compound & case & method & atomic volume [Å³/atom] & expt. \\
\hline
calcite (CaCO$_{3}$) & +1.5% uniaxial deformation along [0001] & PBEsol & 12 & unstrained CaCO3 (R-3c): volume 12.25 Å³/atom (297 K, diffraction) \\